Pt3NiGe2Si2 (Pm), under uniaxial strain of -2.4% in the [001] direction by GGA-PBEsol -> volume per atom 14.7 Å³ per atom
Sc2AlGaN4 (P-1), P-1 order with 80% unlike pairs by GGA-PBE -> polycrystalline longitudinal elastic wave velocity v_l 8.831 km s⁻¹, transverse elastic wave velocity in the polycrystal 5.225 km s⁻¹, Debye temperature from elastic constants 788.7 K
Li6MgCl8 (Fm-3m) by SevenNet-0 (machine-learned potential) -> volume per atom 18.3 Å³ per atom
Ag5Cl4Br (C2/m), -3% (001) biaxial strain by GGA-PBEsol -> strain energy E_s 4.886 meV atom⁻¹, ⟨σ_∥⟩ (tension positive) -1.215 GPa
Co5Cu (P-3m1), -1.6% (0001) biaxial strain by WC -> electronic DOS in a window of about ±0.2 eV centered on the Fermi energy 1.041 states/eV per atom, spin polarization ratio near the Fermi energy -68.26 %, highest spin magnetic moment among all atomic sites 1.682 μB
FePtPd6 (P4/mmm), same cell size and shape as FePtNi6 by LAK -> net magnetic moment μ 0.67 μB per atom
PtAgNiAl (Pmmm) by PET-OMat-S (machine-learned potential) (remark: without LO-TO splitting) -> top zone-centre optical mode 254 cm-1
PdCuAuSn (F-43m), at a pressure of 5 GPa by DFT-LDA -> electronic DOS in a window of about ±0.2 eV centered on the Fermi energy 0.372 states/eV per atom, average band velocity magnitude at E_F 8.876 10⁵ m/s
HgF2 (P42/mnm) by GGA-PBEsol -> lowest zone-center optical phonon frequency (negative if imaginary) 37.07 cm-1
A-type Sc2O3 by PET-OMat-S (machine-learned potential) -> volume per atom 11.3 Å³ per atom [experimental value: Sc2O3 (Ia-3): volume 11.89 Å³/atom (296 K, diffraction)]
cubic SnTiO3 (Pm-3m) by DFT-LDA -> volume per atom 11.6 Å³ per atom
Ge3Hf3N8 (Pm) by PET-OMat-S (machine-learned potential) -> E_form -0.74 eV atom⁻¹